* NaS3Tl (space group Cm, #8): DFT-PBEsol lattice parameter a 8.642 angstrom, unit cell dimension b 7.011 angstrom, lattice parameter c 4.284 angstrom, mass density 4.352 g/cm3, nearest-neighbor distance averaged over all atoms 2.429 angstrom, mean shortest distance from S to any other atom 2.100 angstrom
* strontium aluminum niobate (Sr2AlNbO6) (space group Fm-3m, #225), +2% biaxial strain parallel to (111): hybrid DFT (HSE06) lattice parameter a 7.850 angstrom, mass density 5.373 g/cm3, nearest-neighbor distance averaged over all atoms 2.104 angstrom, minimum distance from Nb to its nearest neighbors 1.985 angstrom, maximum first-shell bond length around niobium 1.985 angstrom, strain component in the direction normal to (111) -1.032 % [experiment: unstrained Sr2AlNbO6 (Fm-3m): a = 7.786 Å (experimental cell edge)]
* Ag4Au (space group I4/m, #87): DFT (r2SCAN) lattice parameter a 6.478 angstrom, lattice parameter c 4.129 angstrom, mass density 12.05 g/cm3, nearest-neighbor distance averaged over all atoms 2.893 angstrom, minimum distance from Ag to its nearest neighbors 2.893 angstrom, maximum first-shell bond length around silver 2.910 angstrom
* GeNiPd (space group P4/nmm, #129): DFT (r2SCAN) lattice parameter a 3.610 angstrom, lattice parameter c 6.214 angstrom, mass density 9.752 g/cm3, nearest-neighbor distance averaged over all atoms 2.391 angstrom, minimum distance from Ni to its nearest neighbors 2.357 angstrom, maximum first-shell bond length around nickel 2.552 angstrom [experiment: a = 3.595, c = 6.272 Å (PbFCl type, X-ray diffraction), density 9.74 g/cm³ (PbFCl type, X-ray density, X-ray diffraction)]
* BaGaPO (space group P3m1): DFT (r2SCAN) lattice parameter a 4.028 angstrom, lattice parameter c 6.202 angstrom, mass density 4.841 g/cm3, nearest-neighbor distance averaged over all atoms 2.182 angstrom
* Sn2CN4 (space group Aea2), -1.2% uniaxial strain along [001]: DFT (r2SCAN) lattice parameter a 6.244 angstrom, unit cell dimension b 15.14 angstrom, lattice parameter c 5.572 angstrom, mass density 3.851 g/cm3, nearest-neighbor distance averaged over all atoms 1.672 angstrom, minimum distance from N to its nearest neighbors 1.215 angstrom
* MgZrZn (space group P4/nmm): DFT (r2SCAN) lattice parameter a 3.121 angstrom, lattice parameter c 12.01 angstrom, mass density 5.133 g/cm3, nearest-neighbor distance averaged over all atoms 2.855 angstrom, minimum distance from Zr to its nearest neighbors 2.948 angstrom, maximum first-shell bond length around zirconium 3.222 angstrom
* CsNa2NbO4 (space group I-42m, #121), -1% biaxial strain parallel to (001): DFT (r2SCAN) lattice parameter a 5.947 angstrom, lattice parameter c 8.022 angstrom, mass density 3.930 g/cm3, nearest-neighbor distance averaged over all atoms 2.118 angstrom, minimum distance from O to its nearest neighbors 1.856 angstrom, maximum first-shell bond length around oxygen 1.856 angstrom